First-principles data

PET-OMAD-S (machine-learned potential) run on Ba3PbSe4 (Pm-3m, cubic) finished: volume = 34 Å³/atom
LDA run on ordered Cd0.5Zn0.5Se (P-4m2, tetragonal) finished: volume = 24 Å³/atom
r²SCAN+SOC run on WRu2In (Fm-3m, cubic) finished: volume = 15 Å³/atom
SevenNet-0 (machine-learned potential) run on ordered AgIn0.5Ga0.5 (P4/mmm, tetragonal) (remark: doubtful: it relaxed to a cell whose proportions differ from the given one's by over 8%) finished: volume = 19 Å³/atom
MACE-MPA-0 (machine-learned potential) run on SiGe (P-3m1), +3.6% uniaxial strain along [0001] finished: volume = 22 Å³/atom
LDA run on cubic strontium chloride finished: volume = 26 Å³/atom [experimental value: volume 28.23 Å³/atom (diffraction)]
GGA-PBE run on PtCu3 (Pm-3m), at 4.5 GPa finished: volume = 13 Å³/atom
r²SCAN run on ruthenium(IV) oxide (P4_2/mnm, tetragonal), under uniaxial strain of +0.5% in the [110] direction finished: volume = 10 Å³/atom [experimental value: unstrained RuO2 (P42/mnm): volume 10.46 Å³/atom (diffraction)]
r²SCAN run on VWSi (F-43m, cubic) finished: volume = 17 Å³/atom
PET-OMAD-S (machine-learned potential) run on 2H-zinc sulphide, under 10 GPa pressure finished: volume = 17 Å³/atom [experimental value: ZnS (P63mc) at ambient pressure: volume 19.81 Å³/atom (diffraction)]
Tersoff (force field) run on ZnO (F-43m), +1.2% uniaxial strain along [110] finished: volume = 12 Å³/atom [experimental value: unstrained ZnO (P63mc): volume 11.90 Å³/atom (293 K, diffraction)]
rev-vdW-DF2 run on Ge5Si (P3m1) finished: volume = 23 Å³/atom